Calculated properties

Q: What does DFT-PBEsol give for K2WCl4I2 (I4/mmm)?
A: The cell volume per atom is 30.0 Å3/atom.

Task: estimate the DFT-PBEsol result for V3BC3 (Imm2).
Answer: cell volume per atom 7.8 Å3/atom

Q: What does r2SCAN+D3(BJ) give for 1T-SnSe₂ (-0.75% equibiaxial strain in (101̄0))?
A: The cell volume per atom is 26.0 Å3/atom.
In the lab, unstrained SnSe2 (P-3m1) shows a volume of 25.74 Å³/atom (diffraction).

Q: What does DFT (LDA) give for K2AgCl (Cmcm)?
A: The cell volume per atom is 30.3 Å3/atom.

Q: What does EAM (force field) give for TaWCoAl6 (P2)?
A: The cell volume per atom is 16.6 Å3/atom.

Q: What does hybrid DFT (HSE06) give for trigonal LaAuCdAs₂ (P3m1, no. 156)?
A: The cell volume per atom is 24.5 Å3/atom.

Task: estimate the r2SCAN+rVV10 result for Cd3HgS2Te2 (R3m).
Answer: cell volume per atom 29.7 Å3/atom

Task: estimate the AM05 result for rhombohedral CaIn₂SrCl₆ (R3, no. 146).
Answer: cell volume per atom 32.0 Å3/atom

Q: What does mBEEF give for tetragonal InBi (P4/nmm, no. 129) (+0.8% equibiaxial strain in (110))?
A: The cell volume per atom is 31.3 Å3/atom.
Experimentally, unstrained InBi (P4/nmm) has a volume of 29.88 Å³/atom (diffraction).

Q: What does hybrid DFT (HSE06) give for tetragonal PdPtLiZn (I4/mmm, no. 139)?
A: The cell volume per atom is 13.5 Å3/atom.

Q: What does DFT-PBEsol give for Lu2Cr2C3 (C2/m) (+1.6% biaxial strain in the (100) plane)?
A: The cell volume per atom is 12.5 Å3/atom.

Task: estimate the GFN1-xTB (tight binding) result for AgCu2I4 (P-42m) (+1% biaxial strain in the (110) plane).
Answer: cell volume per atom 33.6 Å3/atom

Task: estimate the SevenNet-l3i5 (machine-learned potential) result for Co3N (P6322) (+0.8% biaxial strain in the (10-10) plane).
Answer: cell volume per atom 9.9 Å3/atom

Task: estimate the DFT-PBEsol result for orthorhombic SrCa₄Bi₂O₂ (Pmm2, no. 25).
Answer: cell volume per atom 24.6 Å3/atom

Q: What does vdW-DF-cx give for orthorhombic LaCoAlGa (Cmc2₁, no. 36)?
A: The cell volume per atom is 18.3 Å3/atom.

Task: estimate the DFT (r2SCAN) result for monoclinic Ti₆AlGa₂N₃ (C2/m, no. 12).
Answer: cell volume per atom 13.0 Å3/atom

Task: estimate the vdW-DF-cx result for rhombohedral PtN₂O₂ (R3̄m, no. 166).
Answer: cell volume per atom 13.5 Å3/atom

Task: estimate the DFT-PBEsol result for monoclinic In₂Ga₃P₅ (Cm, no. 8) (under uniaxial strain of -2.4% in the [010] direction).
Answer: cell volume per atom 21.8 Å3/atom

Task: estimate the hybrid DFT (HSE06) result for monoclinic Cr₂Mo₅ (C2/m, no. 12).
Answer: cell volume per atom 14.3 Å3/atom

Task: estimate the PET-OMat-S (machine-learned potential) result for Mg2GeSe4 (Fd-3m).
Answer: cell volume per atom 23.8 Å3/atom

Task: estimate the DFT (r2SCAN) result for pyrite-type PbO₂ (under uniaxial strain of +1.5% in the [001] direction).
Answer: cell volume per atom 13.0 Å3/atom
When unstrained PbO2 (P42/mnm) is measured, the volume is 13.87 Å³/atom (diffraction).

Q: What does MACE-MPA-0 (machine-learned potential) give for triclinic Cu₄In₂Al₂S₆TeSe (P1, no. 1) (P = 1.5 GPa)?
A: The cell volume per atom is 21.3 Å3/atom.

Task: estimate the hybrid DFT (HSE06) result for triclinic Co₈P₈Te₅Se₃ (P1, no. 1).
Answer: cell volume per atom 15.9 Å3/atom

Q: What does DFT (r2SCAN) give for orthorhombic Co₅Pt₆ (Immm, no. 71)?
A: The cell volume per atom is 14.1 Å3/atom.